| Crystal | Symmetry | Case | measured | Functional | Remark | Result |
|---|---|---|---|---|---|---|
| iron monoboride | Pnma, no. 62 | - | saturation moment per atom 0.55 μB (beta-FeB type, 4 K, magnetometry) | PBEsol | - | net moment 0.55 μB/atom |
| RbLi2BrCl2 | Immm | -1.6% uniaxial strain along [010] | - | HSE06 | - | volume 24.7 Å³/atom |
| ScIr2Al | Fm-3m, no. 225 | - | - | HSE06 | - | calculated band gap 0.00 eV |
| Ti5Al2C3 MAX phase | - | - | - | r2SCAN | - | density of states within about 0.2 eV of the Fermi level 0.316 states/eV per atom |
| UFeSn | P-62m, no. 189 | - | - | PBEsol+SOC | doubtful | density of states within about 0.2 eV of the Fermi level 2.486 states/eV per atom; largest spin moment on one atom 0.005 μB |
| NbWC2 | Pmm2 | +3% uniaxial strain along [100] | - | WC | - | density of states within about 0.4 eV of the Fermi level 0.545 states/eV per atom |
| MgCd3Se2Te2 | Cmm2, no. 35 | - | - | r2SCAN0 | - | calculated band gap 2.63 eV |
| manganese monogermanide | P6/mmm, no. 191 | spins alternating (0001) planes | - | HSE06 | - | volume 17.5 Å³/atom |
| TiNbMo6 | P4/mmm, no. 123 | +4.5% shear strain between [110] and [001] | - | r2SCAN | - | mean distance to the nearest neighbour 2.699 Å; shortest distance from Mo to its first shell of neighbours 2.697 Å; longest distance from Mo to its first shell of neighbours 2.787 Å |
| Y3Ni3Mg2N2 | R-3m, no. 166 | - | - | PBEsol | doubtful: the cell is unstable against strain in DFT | elastic constant C11 83.88 GPa; elastic constant C12 100.2 GPa; elastic constant C13 69.36 GPa; elastic constant C33 190.5 GPa; elastic constant C44 7.55 GPa |
| C28H32HgO9 | C2, no. 5 | - | - | LDA | - | mean electron mass 3.28 m_e |
| ZrTaAu8 | P4/m, no. 83 | - | - | MGGAC | - | density of states within about 0.2 eV of the Fermi level 0.578 states/eV per atom |
| MgPtO3 | P6_322, no. 182 | - | - | TASK | doubtful | mean electron mass 1.49 m_e |
| SrSi2-type barium disilicide | - | +1.5% biaxial strain in the (001) plane, other dimensions held | BaSi2 (orthorhombic, Pnma): highest zone-centre phonon 486 cm⁻¹ (film, Raman microscopy) | r2SCAN | without LO-TO splitting | top optical phonon 334 cm-1 |
| B2 IrAl | Pm-3m | - | - | PBEsol | - | bulk modulus 248 GPa |
| NbO2 | Fmm2 | - | - | SOGGA | - | density of states within about 0.2 eV of the Fermi level 0.502 states/eV per atom; mean Fermi velocity 2.735 10⁵ m/s |